crystal	space group	system	observed	method	remark	result
zinc-blende cadmium(II) oxide	-	-	-	r²SCAN	-	mean lattice thermal conductivity at 300 K 16.53 W/(m K); mean lattice thermal conductivity at 300 K with a single isotope of each element 17.17 W/(m K)
rhombohedral BTO	-	-	BaTiO3 (P4mm): thermal conductivity = 6.2 W/(m K) (300 K), thermal conductivity = 4.2 W/(m K) (single crystal, in the basal plane, 295 K, scanning thermal microscopy), thermal conductivity = 4 W/(m K) (along c, 300 K, steady state)	r²SCAN	-	mean lattice thermal conductivity at 300 K 6.916 W/(m K); lattice thermal conductivity across the c axis at 300 K 7.135 W/(m K); lattice thermal conductivity along the c axis at 300 K 6.479 W/(m K); mean lattice thermal conductivity at 300 K with a single isotope of each element 6.946 W/(m K)
AlB2N3	#44	at 4 GPa	-	PET-OMAD-S (machine-learned potential)	-	mean lattice thermal conductivity at 300 K 144.1 W/(m K); mean lattice thermal conductivity at 300 K with a single isotope of each element 152.1 W/(m K)
HfZrS4	#164	1 + 1 superlattice	-	PET-OMat-S+D3(BJ) (machine-learned potential)	-	mean lattice thermal conductivity at 300 K 9.292 W/(m K); lattice thermal conductivity across the c axis at 300 K 13.21 W/(m K); lattice thermal conductivity along the c axis at 300 K 1.452 W/(m K); mean lattice thermal conductivity at 300 K with a single isotope of each element 9.425 W/(m K)
hexagonal delafossite ScCuO2	-	+2.25% shear strain between [0001] and [11-20]	-	PET-OMAD-S (machine-learned potential)	doubtful: differences from other cells or methods may come from unequal k-meshes, smearings or other settings	mean lattice thermal conductivity at 300 K 9.014 W/(m K); lattice thermal conductivity across the c axis at 300 K 9.754 W/(m K); lattice thermal conductivity along the c axis at 300 K 7.533 W/(m K); mean lattice thermal conductivity at 300 K with a single isotope of each element 9.073 W/(m K)
MgZn3O4	#25	-	-	PET-OMat-S (machine-learned potential)	-	mean lattice thermal conductivity at 300 K 29.33 W/(m K); mean lattice thermal conductivity at 300 K with a single isotope of each element 31.26 W/(m K)
In4PAs2Sb	Pmm2	-	-	r²SCAN	doubtful: two programs disagree under PBEsol	mean lattice thermal conductivity at 300 K 13.94 W/(m K)
antifluorite lithia	-	-3% biaxial strain in the (110) plane	-	PET-OMat-S (machine-learned potential)	-	mean lattice thermal conductivity at 300 K 24.60 W/(m K); mean lattice thermal conductivity at 300 K with a single isotope of each element 25.55 W/(m K)
cubic cadmium telluride	-	+2% biaxial strain in the (110) plane	unstrained CdTe (F-43m): thermal conductivity = 5.9 W/(m K) (300 K)	PET-OMAD-S+D3(BJ) (machine-learned potential)	-	mean lattice thermal conductivity at 300 K 6.342 W/(m K); mean lattice thermal conductivity at 300 K with a single isotope of each element 6.493 W/(m K)
ferroelectric orthorhombic hafnia	-	-	HfO2 (phase not stated): thermal conductivity = 1.1 W/(m K) (298 K)	PET-OMAD-S (machine-learned potential)	-	mean lattice thermal conductivity at 300 K 10.39 W/(m K); mean lattice thermal conductivity at 300 K with a single isotope of each element 10.42 W/(m K)
potassium cuprate(III)	#63	-	-	PET-OMAD-S (machine-learned potential)	-	mean lattice thermal conductivity at 300 K 4.529 W/(m K); mean lattice thermal conductivity at 300 K with a single isotope of each element 4.561 W/(m K)
Zn2SO	#26	-	-	r²SCAN	-	mean lattice thermal conductivity at 300 K 18.39 W/(m K); mean lattice thermal conductivity at 300 K with a single isotope of each element 19.10 W/(m K)
β-zinc molybdate	-	-	-	r²SCAN	doubtful: two programs disagree under PBEsol	mean lattice thermal conductivity at 300 K 3.731 W/(m K); mean lattice thermal conductivity at 300 K with a single isotope of each element 3.763 W/(m K)
NaTaO3	R3c	-	-	GGA-PBEsol	-	mean lattice thermal conductivity at 300 K 3.458 W/(m K); lattice thermal conductivity along the c axis at 300 K 3.630 W/(m K); mean lattice thermal conductivity at 300 K with a single isotope of each element 3.460 W/(m K)
GaAlAsSb	P3m1	at 4 GPa	-	PET-OMAD-S (machine-learned potential)	-	mean lattice thermal conductivity at 300 K 18.34 W/(m K); lattice thermal conductivity across the c axis at 300 K 19.58 W/(m K); lattice thermal conductivity along the c axis at 300 K 15.85 W/(m K); mean lattice thermal conductivity at 300 K with a single isotope of each element 18.59 W/(m K)
CaAl2Si2-type BaCd2As2	P-3m1	-	thermal conductivity = 2.8 W/(m K) (polycrystal, 300 K, less the electrons' part)	r²SCAN	doubtful: two programs disagree under PBEsol	mean lattice thermal conductivity at 300 K 3.512 W/(m K); lattice thermal conductivity along the c axis at 300 K 2.931 W/(m K); mean lattice thermal conductivity at 300 K with a single isotope of each element 3.546 W/(m K)
AlN	P42/mnm	at 3 GPa	AlN (P63mc) at ambient pressure: thermal conductivity = 285 W/(m K) (300 K); AlN (phase not stated) at ambient pressure: thermal conductivity = 254 W/(m K) (ceramic, 293 K, sintered 24 h at 1900 C with Y2O3, grain boundary phase eliminated, 0.04 wt% O, laser flash), thermal conductivity = 266 W/(m K) (ceramic, 293 K, sintered with Y2O3 96 h at 1900 C, no grain boundary phase left, 0.04 wt% O, laser flash)	PET-OMat-S+D3(BJ) (machine-learned potential)	-	mean lattice thermal conductivity at 300 K 227.9 W/(m K); lattice thermal conductivity across the c axis at 300 K 194.9 W/(m K); lattice thermal conductivity along the c axis at 300 K 293.8 W/(m K); mean lattice thermal conductivity at 300 K with a single isotope of each element 228.2 W/(m K)
ilmenite-type ZnSiO3	R-3	-	-	PET-MAD-S 1.6 (machine-learned potential)	-	mean lattice thermal conductivity at 300 K 11.55 W/(m K); lattice thermal conductivity across the c axis at 300 K 12.61 W/(m K); lattice thermal conductivity along the c axis at 300 K 9.424 W/(m K); mean lattice thermal conductivity at 300 K with a single isotope of each element 11.86 W/(m K)
MgCd2SeTe2	#8	at 2 GPa	-	PET-MAD-S 1.6 (machine-learned potential)	-	mean lattice thermal conductivity at 300 K 3.814 W/(m K); mean lattice thermal conductivity at 300 K with a single isotope of each element 3.876 W/(m K)
tin(IV) sulfide	#122	-	SnS2 (P-3m1): thermal conductivity = 3.45 W/(m K) (nanostructure, 16 nm, in the basal plane, 295 K, microfabricated thermoelectric measurement platform)	GGA-PBEsol	-	mean lattice thermal conductivity at 300 K 1.297 W/(m K); lattice thermal conductivity across the c axis at 300 K 1.025 W/(m K); lattice thermal conductivity along the c axis at 300 K 1.839 W/(m K); mean lattice thermal conductivity at 300 K with a single isotope of each element 1.308 W/(m K)
rock-salt calcium selenide	-	-	-	GGA-PBEsol	-	mean lattice thermal conductivity at 300 K 15.13 W/(m K); mean lattice thermal conductivity at 300 K with a single isotope of each element 16.47 W/(m K)
LiO	P-62m	-	-	r²SCAN	-	mean lattice thermal conductivity at 300 K 9.022 W/(m K); lattice thermal conductivity across the c axis at 300 K 8.093 W/(m K); lattice thermal conductivity along the c axis at 300 K 10.88 W/(m K); mean lattice thermal conductivity at 300 K with a single isotope of each element 9.072 W/(m K)
tellurium trioxide	#167	-	-	PET-OMat-S+D3(BJ) (machine-learned potential)	-	mean lattice thermal conductivity at 300 K 49.64 W/(m K); lattice thermal conductivity across the c axis at 300 K 42.86 W/(m K); lattice thermal conductivity along the c axis at 300 K 63.20 W/(m K); mean lattice thermal conductivity at 300 K with a single isotope of each element 51.37 W/(m K)
KLi6BiO6	#166	-	-	r²SCAN	-	mean lattice thermal conductivity at 300 K 7.189 W/(m K); lattice thermal conductivity across the c axis at 300 K 7.326 W/(m K); lattice thermal conductivity along the c axis at 300 K 6.916 W/(m K); mean lattice thermal conductivity at 300 K with a single isotope of each element 7.282 W/(m K)
InAl3P4	#38	at 6 GPa	-	PET-MAD-S 1.6+D3(BJ) (machine-learned potential)	-	mean lattice thermal conductivity at 300 K 33.24 W/(m K); mean lattice thermal conductivity at 300 K with a single isotope of each element 33.32 W/(m K)
AlBN2	Pmc21	-2.4% biaxial strain in the (100) plane	-	PET-OMat-S (machine-learned potential)	-	mean lattice thermal conductivity at 300 K 44.48 W/(m K); mean lattice thermal conductivity at 300 K with a single isotope of each element 45.10 W/(m K)
B2SbAs	#115	-	-	PET-MAD-S 1.6 (machine-learned potential)	-	mean lattice thermal conductivity at 300 K 250.7 W/(m K); lattice thermal conductivity across the c axis at 300 K 291.0 W/(m K); lattice thermal conductivity along the c axis at 300 K 170.2 W/(m K); mean lattice thermal conductivity at 300 K with a single isotope of each element 322.3 W/(m K)
Al3InN4	P-43m	-	-	PET-OMAD-S (machine-learned potential)	-	mean lattice thermal conductivity at 300 K 88.22 W/(m K); mean lattice thermal conductivity at 300 K with a single isotope of each element 88.79 W/(m K)
Ge2STe	#8	-1% biaxial strain in the (001) plane	-	PET-MAD-S 1.6 (machine-learned potential)	doubtful: it relaxed to a cell whose proportions differ from the given one's by over 8%	mean lattice thermal conductivity at 300 K 2.037 W/(m K); mean lattice thermal conductivity at 300 K with a single isotope of each element 2.061 W/(m K)
NaMgSb	P4/nmm	-	-	r²SCAN	-	mean lattice thermal conductivity at 300 K 2.368 W/(m K); lattice thermal conductivity across the c axis at 300 K 2.858 W/(m K); lattice thermal conductivity along the c axis at 300 K 1.386 W/(m K); mean lattice thermal conductivity at 300 K with a single isotope of each element 2.431 W/(m K)
Ruddlesden-Popper barium orthostannate	-	+3% uniaxial strain along [100]	-	PET-MAD-S 1.6 (machine-learned potential)	-	mean lattice thermal conductivity at 300 K 5.181 W/(m K); lattice thermal conductivity across the c axis at 300 K 5.575 W/(m K); lattice thermal conductivity along the c axis at 300 K 4.394 W/(m K); mean lattice thermal conductivity at 300 K with a single isotope of each element 5.207 W/(m K)
RbNaMg2Bi2	#99	-	-	r²SCAN	-	mean lattice thermal conductivity at 300 K 1.378 W/(m K); lattice thermal conductivity across the c axis at 300 K 1.886 W/(m K); lattice thermal conductivity along the c axis at 300 K 0.363 W/(m K); mean lattice thermal conductivity at 300 K with a single isotope of each element 1.391 W/(m K)